1. monoclinic Ba2CoSi2O7: r²SCAN+U theoretical hydrostatic deformation potential of the lowest direct gap (dE/d ln V) -0.33 eV, d ln M/d ln V 0.01, inverse volume compressibility 81.3 GPa
2. monoclinic Ta2O3(SeO3)2 in P21/c: r2SCAN theoretical hydrostatic deformation potential of the lowest direct gap (dE/d ln V) -3.37 eV, inverse volume compressibility 65.1 GPa
3. triclinic CuTa2O6 in P-1: r2SCAN theoretical hydrostatic deformation potential of the lowest direct gap (dE/d ln V) -0.28 eV, d ln M/d ln V -0.03, inverse volume compressibility 96.3 GPa
4. orthorhombic MgNiPtO4 in Imma: r²SCAN+U theoretical hydrostatic deformation potential of the lowest direct gap (dE/d ln V) -0.24 eV, d ln M/d ln V -0.02, inverse volume compressibility 167 GPa
5. Sr3CaCoO6 in R-3c: r²SCAN+U theoretical hydrostatic deformation potential of the lowest direct gap (dE/d ln V) 2.75 eV, d ln M/d ln V 1.49, inverse volume compressibility 113 GPa
6. monoclinic C8H7FO3 in C2: r²SCAN+rVV10 theoretical hydrostatic deformation potential of the lowest direct gap (dE/d ln V) 2.73 eV, inverse volume compressibility 15.9 GPa
7. orthorhombic Ag2MnGeTe4 in Pmn21: r²SCAN+rVV10 theoretical hydrostatic deformation potential of the lowest direct gap (dE/d ln V) -1.83 eV, d ln M/d ln V 0.12, inverse volume compressibility 44.2 GPa
8. Sr2HoCu2GaO7 in Ima2: r2SCAN (remark: 4f levels left out; 4f moments left out) theoretical hydrostatic deformation potential of the lowest direct gap (dE/d ln V) -0.32 eV, d ln M/d ln V 0.28, inverse volume compressibility 122 GPa
9. Sr2ZnPdO5 in Cmc21: r2SCAN theoretical hydrostatic deformation potential of the lowest direct gap (dE/d ln V) 0.82 eV, inverse volume compressibility 78.6 GPa
10. tetragonal AgGaSnS4 in I-4: r²SCAN+rVV10 theoretical hydrostatic deformation potential of the lowest direct gap (dE/d ln V) -0.42 eV, inverse volume compressibility 37.4 GPa
11. Mn2GeO4 in Pnma: r²SCAN+U theoretical hydrostatic deformation potential of the lowest direct gap (dE/d ln V) 0.09 eV, d ln M/d ln V 0.08, inverse volume compressibility 119 GPa [observed: bulk modulus 123 GPa (olivine, powder, 300 K, high-pressure synchrotron x-ray diffraction)]
12. C10H8N2O in P-1: r²SCAN+rVV10 theoretical hydrostatic deformation potential of the lowest direct gap (dE/d ln V) -0.57 eV, inverse volume compressibility 11.0 GPa